Simulation summary

CAM-B3LYP gives CsHg<sub>2</sub>TlTe<sub>3</sub>Se (P1, triclinic) a theoretical band gap of 4.29 eV.
optPBE-vdW predicts that a thin (10-10)-oriented layer of Ca<sub>3</sub>RhIn<sub>3</sub>Ge<sub>2</sub> (film thickness ~13 Å, plane indexed on the ordered lattice, Sr replacing the outermost Ca atoms) has a theoretical band gap of 0.00 eV.
HISS gives the (010) face of ordered Sc<sub>0.6</sub>Ga<sub>0.4</sub>N (Immm, orthorhombic) (6.7 Å thick) a theoretical band gap of 2.54 eV.
HSE06 predicts that Co<sub>3</sub>B (Pnma, orthorhombic) has a theoretical band gap of 0.00 eV. In experiments on Co3B (Pnma), the band gap is 0 eV (a metal, no gap).
HSE06+D3(BJ) predicts that a free-standing 2D crystal of PtTa<sub>2</sub>S<sub>4</sub>Se<sub>2</sub> (C2/m, monoclinic) (N = 2 layers) has a theoretical band gap of 0.00 eV.
r²SCAN predicts that the (100) face of LaAg<sub>3</sub>Al (I4mm, tetragonal) (6.4 Å thick) has a theoretical band gap of 0.00 eV.
HSE06 gives the (110) surface of RhZnSn (F-43m) (6.4 Å film) a theoretical band gap of 0.00 eV.
SOGGA predicts that the (100) face of HfGeTe (P4/nmm, tetragonal) (7.7 Å thick) has a theoretical band gap of 0.00 eV.
r²SCAN predicts that the (001) face of LaTiO<sub>3</sub> (C2/m, monoclinic) (11.7 Å thick) has a theoretical band gap of 0.15 eV. Experiment gives bulk LaTiO3 (Pnma) a band gap of 0.1 eV (300 K, optical conductivity).
PBEsol+D3(BJ) gives CdGeK2S3Se (Cm) a theoretical band gap of 2.46 eV.
HSE06 predicts that the (110) face of Nb<sub>4</sub>Mo (I4/m, tetragonal) (5.1 Å thick) has a theoretical band gap of 0.00 eV.
HSE06 predicts that the (110) face of YTi<sub>2</sub>Co<sub>3</sub> (P4/mmm, tetragonal) (6.3 Å thick) has a theoretical band gap of 0.00 eV.